At the DFT (r2SCAN) level, MgPd4Ti2Zn (R-3m, No. 166) shows a density of states within about 0.4 eV of the Fermi energy of 0.772 states/eV per atom. According to HSEsol, the CaCo4LaP4(101) surface (P4/mmm, No. 123) (3.5 Å thick layer) (remark: doubtful: it includes the strain energy of another functional's geometry) has a specific surface energy of 1.30 J m-2. According to HISS, the GaIn2PSb2(100) surface (I-4m2, No. 119) (4.4 Å thick layer) has a computed band-gap energy of 1.54 eV. At the DFT (PBEsol) level, Au5CoSn2 (Pm, No. 6) shows a net magnetic moment μ of 0.09 Bohr magnetons per atom. At the hybrid DFT (HSE06) level, a neutral O interstitial defect in BiF6Rb3 (R3, No. 146) (30-atom cell, chemical potentials of the pure elements) shows a defect formation energy of 2.53 eV. At the DFT (r2SCAN) level, SmPdP (P63/mmc) shows a volume per atom of 20.3 Å^3/atom. At the HISS level, CoTa2 (I4/mcm, No. 140) shows a density of states within about 0.4 eV of the Fermi energy of 0.618 states/eV per atom. At the DFT (LDA) level, a neutral Sc vacancy (site 1 of 2) in Sc4InBiN2 (P-6m2) (32-atom cell) shows a density of states within about 0.4 eV of the Fermi energy of 0.492 states/eV per atom. According to WC, Co substituting for Pt (site 1 of 3) in Zr3Pt4 (R-3) (1 in 16) (remark: doubtful: it includes the strain energy of another functional's geometry) has a substitution energy of 1.23 eV. According to DFT (PBEsol), the rocksalt AsTm(110) surface (6.1 Å thick layer) has a net magnetic moment μ of 0.77 Bohr magnetons per atom. According to DFT (PBEsol), a (010)-cut slab of Hf2IrO8Ti (~10 Å thick ({110} of the parent tetragonal lattice)) has a lattice constant a of 6.154 Å, a b-axis lattice constant of 6.643 Å, a mean nearest-neighbor separation of 1.943 Å and a height difference Δz between the highest and lowest atoms of 9.396 Å. According to hybrid DFT (HSE06), the ordered In0.5Al0.5Sb(100) surface (P-4m2, No. 115) (6.7 Å thick layer) has a mean nearest-neighbor separation of 2.733 Å, a slab thickness between the outermost nuclei of 5.179 Å and a closest atom–atom distance of 2.660 Å. At the OFR2 level, Sc2SiGeO7 (Imma) (remark: doubtful: it includes the strain energy of another functional's geometry) shows a formation enthalpy of -2.92 eV atom⁻¹. At the hybrid DFT (HSE06) level, the N2Sc2Zr(11-20) surface (R-3m, No. 166) (11.2 Å thick layer) shows a computed band-gap energy of 0.00 eV. At the hybrid DFT (HSE06) level, AgGaHg2Se4 (I-42m, No. 121) shows a volume per atom of 27.3 Å^3/atom. According to DFT (r2SCAN), a neutral vanadium vacancy defect in FeGaSe8V3 (R3m, No. 160) (26-atom host supercell) has an average outward movement of the atoms coordinating the defect site of -0.004 Å. According to hybrid DFT (HSE06), neutral Se on the Te site (site 2 of 2) in ordered CdSe0.2Te0.8 (I-4m2, No. 119) (30-atom host supercell) has a computed widest DOS gap near the Fermi level E_F of 1.354 eV and a computed E_gap (HOMO-LUMO) of 1.354 eV. Measurements on undoped CdSe0.2Te0.8 (alloy, F-43m) find a band gap of 1.43 eV (photoluminescence). At the hybrid DFT (HSE06) level, the (10-10) surface of IrAl2 (P-62m) (18.4 Å film) (remark: doubtful: it includes the strain energy of another functional's geometry) shows a specific surface energy of 2.06 J m-2. According to MACE-MPA-0 (machine-learned potential), a Nb atom occupying a Sc lattice site in Rh2ScZr (P4/mmm, No. 123) (1 of 8 replaced) has a substitution energy of 1.76 eV. According to DFT (r2SCAN), the Ni2PtTi2(100) surface (P4/mbm, No. 127) (10.1 Å thick layer) has a density of states within about 0.2 eV of the Fermi energy of 0.659 states/eV per atom. According to rVV10, La2Rh2Au (P2/m) has a density of states within about 0.4 eV of the Fermi energy of 0.632 states/eV per atom. According to r²SCAN+SOC, the PtSi(100) surface (I4/mcm, No. 140) (8.2 Å thick layer) has a density of states within about 0.2 eV of the Fermi energy of 0.371 states/eV per atom. According to hybrid DFT (HSE06), the GeV5(010) surface (Cmmm, No. 65) (18.4 Å thick layer) has a WF of 4.90 eV. According to MACE-MPA-0 (machine-learned potential), a Sb atom occupying an Al lattice site (site 2 of 2) in Al4O7Sr (C2/c, No. 15) (1 of 16 replaced) has a substitution energy of 5.40 eV.